{"compound": "CuAgO2", "space_group": "C2/m, monoclinic", "system": "biaxially strained by -1% in the (001) plane", "method": "GGA-PBE", "remark": "doubtful", "unit cell dimension a [Å]": 6.489, "observed": "CuAgO2 (C2/m): a = 6.076, b = 2.809, c = 5.873 Å (neutron powder diffraction, on the paper's own axes)"}
{"compound": "Mo3WTe8", "space_group": "Imm2, orthorhombic", "system": "biaxially strained by +1% in the (010) plane", "method": "GGA-PBE", "calculated band-gap energy [eV]": 0.70}
{"compound": "Al3PAs2", "space_group": "P3m1", "method": "revPBE", "hole effective mass (harmonic mean over directions) [m₀]": 0.281}
{"compound": "SiGe7", "space_group": "Pmm2, orthorhombic", "system": "biaxially strained by +2% in the (100) plane", "method": "PBE0", "remark": "doubtful: the run may have ended in a false, metastable or unconverged electronic or spin state", "calculated band-gap energy [eV]": 0.48}